At the GGA-PBEsol level, AuRb4HCl2 [P2/m] (on the lattice of Cs4AuHCl2) shows a lowest optical phonon at the zone centre (negative if imaginary) of 10.39 cm⁻¹. At the HSE level, PbGe4 [R3m] (remark: doubtful: it includes the strain energy of another functional's geometry) shows a formation energy of 0.17 eV/atom. According to r²SCAN+D3(BJ), ScSb3STe5 [Pm] has a hole mass (harmonic mean over directions) of 0.238 m_e. Experiment gives MgH2 (P42/mnm) at ambient pressure a volume of 10.27 Å³/atom (diffraction). At the LDA level, α-MgH2 [P42/mnm] (at 3 GPa) shows a volume of 9.2 Å³/atom.